- Ta2CS2, sheet: DFT-r2SCAN length of lattice vector a 3.287 Å, lattice parameter b 5.695 Å, mean nearest-neighbor separation 2.334 Å, vertical distance between the top and bottom atoms 5.574 Å, average distance from Ta to its 6 nearest neighbors 2.361 Å
- nickel monoarsenide (NiAs) (Cmc2_1, #36): DFT-PBEsol length of lattice vector a 10.79 Å, lattice parameter b 6.223 Å, c 4.956 Å, D_calc 8.002 g cm⁻³, mean nearest-neighbor separation 2.386 Å, minimum distance between any two atoms 2.384 Å [expt.: a = 10.857, b = 6.268, c = 5.034 Å (diffraction, on the paper's own axes); NiAs (nickeline, P63/mmc): density = 7.78 g/cm³ (from specific gravity)]
- WMo3Se2Te6 (Pmm2, #25): DFT (LDA) calculated largest energy gap near the Fermi level 0.637 eV, calculated E_gap (HOMO-LUMO) 0.637 eV
- MoSeTe (Pmn2_1, #31), atomically thin sheet, 1L: r²SCAN+D3(BJ) cleaving energy 0.36 J/m^2
- Rb2SnBr4Cl2 (I4/mmm, #139): DFT-PBEsol (remark: doubtful) directionally averaged hole effective mass (harmonic mean) 0.999 mₑ
- face-centered cubic elemental rhodium(1 1 1) slab, film 11.1 angstroms in thickness: DFT-PBE mean nearest-neighbor separation 2.681 Å, extent of the slab's atomic coordinates along the surface normal 8.758 Å, minimum distance between any two atoms 2.675 Å
- Hg4Mg3Zn3S4Te6 (Pm, #6): SevenNet-l3i5+D3(BJ) (machine-learned potential) heat of formation -0.46 eV/atom
- Au3AgIn (P3m1, #156): DFT (LDA) mean density of states in a window of roughly ±0.2 eV centred on E_F 0.327 states/eV per atom
- Sc3InGa2N6 (C2/m, #12): MACE-MPA-0+D3(BJ) (machine-learned potential) (remark: doubtful: the cell and its end members may not have kept one structure) formation energy referenced to the P4/mmm phases of ScGaN2 and ScInN2 0.525 meV/atom
- Si2CGe(11-20) slab (P3m1, #156), film 8.6 angstroms in thickness: DFT-r2SCAN mean density of states in a window of roughly ±0.2 eV centred on E_F 0.149 states/eV per atom
- Ti4CN3 (R-3m), neutral Ti vacancy (next to 3 C and 3 N), 32-atom cell: DFT-PBEsol mean density of states in a window of roughly ±0.4 eV centred on E_F 0.314 states/eV per atom
- CdZn2S2Se(1 0 0) slab (Imm2, #44), film 8.0 angstroms in thickness: revPBE IP 5.71 eV